DFT results

| Formula | Space group | System | Functional | Volume [Å3/atom] | measured |
|---|---|---|---|---|---|
| MoCrNi₂ | P4/mmm | - | PET-MAD-S 1.6 (machine-learned potential) | 11.8 | - |
| Ga₃AlN₄ | P3m1 | - | PBE | 11.5 | - |
| B20 RuSi | - | under uniaxial strain of +1.5% in the [001] direction | PBE | 13.4 | - |
| SrPbP | P-6m2 | - | PET-OMat-S (machine-learned potential) | 29.8 | - |
| Si2N2O | Cmc21 | at 15 GPa | PET-OMAD-S (machine-learned potential) | 10.3 | Si2N2O (Cmc21) at ambient pressure: volume = 11.81 Å³/atom (diffraction) |
| RuCoNiSi6 | I4mm | at 4.5 GPa | PET-OMat-S (machine-learned potential) | 13.4 | - |
| KBaFe₄As₄ | C2/m | +0.75% biaxial strain parallel to (100) | PBEsol | 19.1 | - |
| Co2AgCu2 | C2/m | -2% uniaxial strain along [001] | EAM (force field) | 12.8 | - |
| KNaH₂S₂ | Pm | - | PET-OMat-S (machine-learned potential) | 21.6 | - |
| löllingite (FeAs₂) | - | - | SevenNet-0 (machine-learned potential) | 15.3 | volume = 15.19 Å³/atom (diffraction) |
| HfTiSi₄ | Amm2 | +3% biaxial strain parallel to (001) | PET-OMat-S (machine-learned potential) | 16.0 | - |
| Sn3SiC2 | P3m1 | - | r²SCAN+rVV10 | 18.8 | - |
| Mn2O3 | Ia-3 | +0.75% uniaxial strain along [001] | PBEsol | 10.4 | unstrained Mn2O3 (Ia-3): volume = 10.48 Å³/atom (diffraction) |
| cuprite-type Ag₂O | - | - | RPBE | 19.8 | volume = 17.98 Å³/atom (diffraction) |
| rock-salt InSb | Fm-3m | - | PBEsol | 27.5 | InSb (F-43m): volume = 33.98 Å³/atom (diffraction) |
| HfNi₂Si₂ | I4/mmm | 3 GPa | MACE-MPA-0 (machine-learned potential) | 13.4 | - |